Computed values

According to HISS, Mg2ZnNi (P4/mmm, no. 123) has a density of electronic states g(E) within roughly 0.2 eV on either side of the Fermi level of 0.288 states/eV per atom.

According to rVV10, As3P (P-1) has a lowest optical phonon frequency at Γ (imaginary shown as negative) of 64.12 cm^-1.

At the DFT (PBEsol) level, LuTaGe4 (Amm2, no. 38) (remark: doubtful: it relaxed to a cell whose proportions differ from the given one's by over 8%) shows a Debye temperature from elastic constants of 333.8 K.

At the r2SCAN meta-GGA level, ordered Mg0.5Zn0.5O (P6_3mc, no. 186) (at 6 gigapascals) shows a V/N of 11 Å3/atom.

According to DFT (PBEsol), Heusler NbRu2Al (biaxial ε∥ = +0.5%, (001) plane) has a V/N of 14 Å3/atom. When unstrained NbRu2Al (Fm-3m) is measured, the volume is 14.43 Å³/atom (diffraction).

According to AM05, Cs2AuAs (Cmcm, no. 63) has a formation energy of -0.4 eV per atom.

At the MS0 level, Ba3MgO (Pm-3m, no. 221) shows a density of electronic states g(E) within roughly 0.2 eV on either side of the Fermi level of 0.885 states/eV per atom.

At the DFT (PBEsol) level, Y2AlInO6 (Cm) shows a lowest optical phonon frequency at Γ (imaginary shown as negative) of 87.76 cm^-1.